Calculated properties

HSE06 predicts that Li2TaNbO6 (space group Amm2) (+1% biaxial strain in the (001) plane) has a computed smallest direct gap of 5.099 eV. GLLB-SC gives Mg1 O3 Zn2 (space group P3m1, No. 156) a computed smallest direct gap of 3.173 eV. Experiment gives Mg1 O3 Zn2 (alloy, P63mc) a band gap of 3.99 eV (film, optical transmission).